DFT results

* B11 TiAg, +0.75% strain applied along the [001] axis: GGA-PBEsol average DOS within approximately ±0.2 eV of the Fermi level 0.513 states/eV per atom, average Fermi velocity 3.484 10⁵ m/s, energy difference ΔE with respect to the unstrained lattice 0.248 meV/atom, uniaxial stress (+ tensile, − compressive) 0.611 GPa
* FeAl (space group Pm-3m), +1% biaxial strain in the (001) plane: GGA-PBE average DOS within approximately ±0.2 eV of the Fermi level 1.131 states/eV per atom, average Fermi velocity 2.970 10⁵ m/s, spin polarisation of the electronic states near the Fermi level -77.86 %, largest atomic spin magnetic moment 0.762 Bohr magnetons, energy difference ΔE with respect to the unstrained lattice 1.612 meV/atom, mean biaxial stress (tension positive) 2.156 GPa [experiment: unstrained FeAl (Pm-3m): ordered moment 0 μB (for Fe)]
* tetragonal perovskite SRO (space group I4/mcm), -1.2% strain applied along the [100] axis: AM05 average DOS within approximately ±0.2 eV of the Fermi level 0.592 states/eV per atom, spin polarisation of the electronic states near the Fermi level -15.53 %, largest atomic spin magnetic moment 1.045 Bohr magnetons [experiment: unstrained SrRuO3 (Pnma): ordered moment 1.4 μB (for Ru, neutron powder diffraction)]
* chromium diphosphide (space group P6/mmm): RPBE (remark: not the ground state) average DOS within approximately ±0.2 eV of the Fermi level 0.916 states/eV per atom, average Fermi velocity 4.008 10⁵ m/s, spin polarisation of the electronic states near the Fermi level 40.52 %, largest atomic spin magnetic moment 2.052 Bohr magnetons
* AlPSe2Te2, sheet, using the AlVSe2Te2 cell parameters: optB88-vdW average DOS within approximately ±0.2 eV of the Fermi level 0.495 states/eV per atom
* VPtSe2Te2 (space group P2/m), using the TaPtSe2Te2 cell parameters: PBE+D3(BJ) average DOS within approximately ±0.2 eV of the Fermi level 0.566 states/eV per atom, spin polarisation of the electronic states near the Fermi level 47.00 %, largest atomic spin magnetic moment 1.520 Bohr magnetons
* TiRu (space group Pm-3m), on the lattice of HfRu: GGA-PBE average DOS within approximately ±0.2 eV of the Fermi level 0.281 states/eV per atom, average Fermi velocity 5.846 10⁵ m/s, Drude plasma energy ħω_p averaged over directions 3.820 eV, ρ × λ (directional average) 20.23 10⁻¹⁶ Ω m²
* Ti2ZrMoC4 (space group P2/m): LAK average DOS within approximately ±0.2 eV of the Fermi level 0.360 states/eV per atom
* PtAgCuNi (space group Pmmm): GGA-PBEsol (remark: doubtful: the average over energy may be far from the value at the Fermi level itself, and can even change the other way) average DOS within approximately ±0.2 eV of the Fermi level 0.666 states/eV per atom
* InTlSe2 (space group I4/mcm), +0.75% biaxial strain in the (001) plane: LDA average DOS within approximately ±0.2 eV of the Fermi level 0.271 states/eV per atom, energy difference ΔE with respect to the unstrained lattice 0.249 meV/atom, mean biaxial stress (tension positive) 0.269 GPa
* ferric iodide (space group P63/mcm): rev-vdW-DF2 average DOS within approximately ±0.2 eV of the Fermi level 0.854 states/eV per atom, spin polarisation of the electronic states near the Fermi level -85.57 %, largest atomic spin magnetic moment 1.047 Bohr magnetons
* HfMoN2 (space group P-3m1): GGA-PBEsol average DOS within approximately ±0.2 eV of the Fermi level 0.266 states/eV per atom, average Fermi velocity 3.884 10⁵ m/s
* CuAuTe (space group Cmcm): GGA-PBEsol average DOS within approximately ±0.2 eV of the Fermi level 0.270 states/eV per atom
* CoAg (space group P2/m), using the CoCu cell parameters: GGA-PBE average DOS within approximately ±0.2 eV of the Fermi level 0.896 states/eV per atom, spin polarisation of the electronic states near the Fermi level -69.13 %, largest atomic spin magnetic moment 1.492 Bohr magnetons
* crednerite CuMnO2, -0.75% strain applied along the [010] axis: GGA-PBEsol (remark: doubtful) average DOS within approximately ±0.2 eV of the Fermi level 0.099 states/eV per atom, spin polarisation of the electronic states near the Fermi level 29.66 %, uniaxial stress (+ tensile, − compressive) -1.657 GPa
* GeSi3C3Sn (space group Cm): GGA-PBEsol average DOS within approximately ±0.2 eV of the Fermi level 0.072 states/eV per atom